formula, space group, case, theory, remark, result, experiment
Pd, "Fm-3m, #225", pressure: 4.5 GPa, r²SCAN, -, mean density of states in a window of roughly ±0.2 eV centred on EF 2.022 states/eV per atom; average electron speed at the Fermi level 3.003 10⁵ m/s; melting temperature Tm 1791 K, "Pd (Fm-3m) at ambient pressure: melting point = 1550 °C, or 1823 K (rounded to nearest 10 C)"
TiRuNiAl, "P4mm, #99", -, GGA-PBEsol, -, lowest optical-branch frequency at the BZ center (negative for an imaginary mode) 171.1 cm⁻¹, -
Hf2Pd, "I4/mmm, #139", using the Hf2Cu cell parameters, r²SCAN, -, "average distance from each atom to its closest neighbor 2.847 Å; ⟨dNN⟩ (Pd site, 12-fold coordination) 2.950 Å", -
WMoO6, "P21, #4", "(001) biaxial strain, ε = -2%", GGA-PBEsol, doubtful, average electron effective mass 0.36 mₑ, -
NiBi2PbO6, R3, -, r²SCAN, doubtful: it includes the strain energy of another functional's geometry, formation energy -1.19 eV atom⁻¹, -
Ga2AlN3, P63mc, -3% biaxial strain in the (10-10) plane, HSE06@PBE, -, computed band gap Eg 4.06 eV, "Ga2AlN3 (alloy, P63mc): band gap = 4.09 eV (film, photoluminescence peak)"
RbLaF4, "R-3m, #166", "(0001) biaxial strain, ε = -0.8%", optB88-vdW, -, computed band gap Eg 6.29 eV, -
KSbS2, R-3m, -, GGA-PBE, without LO-TO splitting, highest-frequency Γ mode without LO–TO splitting 246 cm⁻¹, -